Simulation summary

LDA gives rhombohedral Pb₂SeTe (R-3m, no. 166) a cell volume per atom of 29.5 Å³ per atom.
LDA gives Pb3CdTe4 (Imma) a formation enthalpy of -0.32 eV atom⁻¹.
GGA-PBEsol gives cubic Rb₂AuGaH₆ (Fm-3m, no. 225) a density of states within about 0.2 eV of the Fermi energy of 0.143 states/eV per atom.
GGA-PBEsol predicts that tetragonal BaCaHf₂O₆ (P4/mmm, no. 123) has a cell volume per atom of 13.9 Å³ per atom.
MACE-MPA-0 (machine-learned potential) predicts that rhombohedral MgNi₃O₄ (R-3m, no. 166) (pressure: 1.5 GPa) has a cell volume per atom of 9.6 Å³ per atom.
PET-OMAD-S (machine-learned potential) gives tetragonal LiCuIn₂Se₄ (I-4, no. 82) ((001) biaxial strain, ε = -2.4%) a strain-induced change in total energy of 4.246 meV atom⁻¹ and a direction-averaged in-plane stress σip (positive for tension) of -1.178 GPa.
MACE-MPA-0 (machine-learned potential) gives monoclinic LuScTa₂O₈ (P2, no. 3) ((001) biaxial strain, ε = -1.6%) a strain-induced change in total energy of 5.435 meV atom⁻¹ and a direction-averaged in-plane stress σip (positive for tension) of -4.513 GPa.
r²SCAN gives hexagonal InAlO₃ (P6₃/mmc, no. 194) (+2% biaxial strain in (10-10), no Poisson relaxation) a calculated energy band gap of 2.75 eV.
GGA-PBEsol gives rhombohedral InGaAl₂Se₆ (R3, no. 146) (-1% [11-20] uniaxial strain) (remark: doubtful: the gap is so narrow that the bands may be inverted) a conduction-band effective mass of 0.05 m₀.
GGA-PBEsol gives tetragonal MnFeNi₆ (P4/mmm, no. 123) a density of states within about 0.2 eV of the Fermi energy of 0.756 states/eV per atom, a degree of spin polarisation around EF of -36.18 % and a highest spin moment of any atom of 3.280 μB.
GGA-PBEsol gives rhombohedral SrHfNi₂Sb₂ (R3m, no. 160) (-1% [1-100] uniaxial strain) an a of 4.292 Å, a c lattice constant of 23.95 Å, a mass density of 8.125 g cm⁻³, a mean distance to the closest neighbouring atom of 2.586 Å, a shortest Ni–neighbor distance in the first coordination shell of 2.382 Å and a longest Ni bond length in the first coordination shell of 2.658 Å.
PET-OMat-S (machine-learned potential) predicts that tetragonal Fe₅Co₃Pd₂ (P4/mmm, no. 123) has a B0 of 172 GPa.
SevenNet-0 (machine-learned potential) gives rhombohedral CSi₃ (R3m, no. 160) (remark: without LO-TO splitting) a highest phonon wavenumber at q = 0 (without LO–TO splitting) of 683 cm⁻¹.
HSE06@PBE gives wurtzite SiGe (P6₃mc, no. 186) a calculated Eg^dir of 1.065 eV.
EAM (force field) predicts that trigonal Co₄Ag₃Al₇ (P3m1, no. 156) (remark: doubtful: it relaxed to a cell whose proportions differ from the given one's by over 8%) has a B0 of 99 GPa.
GGA-PBEsol predicts that Ge3Sb4 (P31c) has a formation enthalpy of 0.20 eV atom⁻¹.
HSE06@PBE gives monoclinic SnSSe (Cm, no. 8) (-2% [010] uniaxial strain) a calculated energy band gap of 1.13 eV. As measured, SnSSe (alloy, P-3m1) has a band gap of 1.59 eV (nanostructure, diffuse reflectance).
GGA-PBEsol predicts that monoclinic CoRu₃Ge₂Si₂ (Pm, no. 6) has a net magnetic moment μ of 0.07 Bohr magnetons per atom.
MACE-MPA-0 (machine-learned potential) gives orthorhombic Hf₃ZrC₃As (Pmmm, no. 47) (remark: without LO-TO splitting) a highest phonon wavenumber at q = 0 (without LO–TO splitting) of 564 cm⁻¹.
PBEsol+D3(BJ) gives a 2D sheet of Al₂SeS (remark: doubtful) an IP of 5.78 eV.
PBE0@PBE predicts that monoclinic MgZnGe₂O₄ (Pm, no. 6) has a calculated Eg^dir of 4.267 eV.
SCAN gives monoclinic MnFe₂ (C2/m, no. 12) a density of states within about 0.4 eV of the Fermi energy of 0.776 states/eV per atom and a highest spin moment of any atom of 2.269 μB.
MACE-MPA-0 (machine-learned potential) predicts that monoclinic Pt₃Pd₅Ge₈ (Pm, no. 6) ((100) biaxial strain, ε = -0.5%) has a cell volume per atom of 16.5 Å³ per atom.
Stillinger-Weber (force field) gives rhombohedral CdHg₄S₅ (R3m, no. 160) a shear modulus (VRH average) of 27.21 GPa, an aggregate Young's modulus Y (VRH) of 71.90 GPa, an elastic stiffness constant C11 of 105.6 GPa, an elastic stiffness constant C12 of 49.69 GPa, an elastic stiffness constant C13 of 45.59 GPa and an elastic stiffness constant C33 of 110.8 GPa.